Calculated properties

r²SCAN+U run on LiCrTiO₄ (Imma) finished: net magnetization = 0.00 μB per atom
DFT-PBE run on BaAuIn (P-62m) finished: crystal density = 8.25 g/cm3, energy relative to competing phases = 9 meV atom⁻¹, cohesive energy (E_coh) = 3.04 eV atom⁻¹, N(EF) = 0.66 per eV per atom
DFT (r2SCAN) run on CsMgAuSe2 (Cmme) finished: atomic volume = 30.2 Å^3/atom
DFT (r2SCAN) run on NbC (P6₃/mmc) finished: atomic volume = 11.2 Å^3/atom [observed: NbC (Fm-3m): volume 11.16 Å³/atom (diffraction)]
DFT-PBE run on ErFe₂Si₂ (I4/mmm), without spin polarization finished: crystal density = 7.56 g/cm3, N(EF) = 0.91 per eV per atom
DFT (r2SCAN) run on NaPd₂H₅ (Cmmm) finished: crystal density = 5.58 g/cm3, energy relative to competing phases = 45 meV atom⁻¹, cohesive energy (E_coh) = 2.78 eV atom⁻¹, N(EF) = 0.14 per eV per atom
DFT (r2SCAN) run on Cr₂UO₆ (P-31m) finished: atomic volume = 11.1 Å^3/atom [observed: volume 11.07 Å³/atom (diffraction)]
r²SCAN+rVV10 run on Fe₃GaS₆ (P1) finished: ΔEf = -0.52 eV atom⁻¹
DFT (r2SCAN) run on LiInSe2 (P-4m2) finished: calculated Eg = 1.70 eV [observed: LiInSe2 (Pna21): band gap 2.83 eV (298 K)]
DFT (r2SCAN) run on Na2LiPt3 (P63/mmc) finished: net magnetization = 0.00 μB per atom
HSEsol run on CaBe₂N₂ (I4/mcm) finished: net magnetization = 0.00 μB per atom
DFT-PBE run on KCaAlF₆ (P4₂/mmc) finished: ΔEf = -3.52 eV atom⁻¹
DFT (r2SCAN) run on BaFe2Al9 (P6/mmm) finished: rigidity modulus = 49 GPa, Young's modulus = 121 GPa
r²SCAN+U run on CaCoO₂ (R-3m) finished: crystal density = 4.74 g/cm3, energy relative to competing phases = 45 meV atom⁻¹
r²SCAN+rVV10 run on RuC3O3Br2 (C2/m) finished: lattice energy = 142.4 kJ/mol
DFT (r2SCAN) run on CaAl₂O₄ (P2₁/m) finished: ΔEf = -3.31 eV atom⁻¹ [observed: CaAl2O4 (P21/c): formation enthalpy -2327 kJ/mol, or -3.445 eV/atom (298 K)]
r²SCAN, of the electrons alone run on MgCN₂ (R-3m) finished: real part of the refractive index = 1.794, birefringence δ = 0.508
DFT (r2SCAN) run on LiScPb (P6₃/mmc) finished: compression modulus = 57 GPa
r²SCANh run on MgFeF₆ (P-1) finished: calculated Eg = 1.72 eV
r²SCAN+D4 run on Se₃Br₂ (C2/m) finished: ΔEf = 0.03 eV atom⁻¹
PBE0 run on LiPbGaF₆ (P-31c) finished: net magnetization = 0.00 μB per atom
r²SCAN+rVV10 with independent particles and HSE06's gap, at 589 nm run on K2Si5S11 (P1), gap: HSE06, wavelength: 589, thickness: 500 finished: index of refraction at λ = 589 nm (if hν is below the direct bandgap) = 2.29, birefringence Δn at 589 nm for a photon energy below the direct gap = 0.045
DFT (r2SCAN) run on Rb₂OsTaO₆ (P6₃mc) finished: net magnetization = 0.00 μB per atom
hybrid DFT (HSE06) run on PbWO4 (I41/amd) finished: calculated Eg = 4.78 eV [observed: PbWO4 (I41/a): optical gap 4.3 eV (exciton peak from polarized reflectivity)]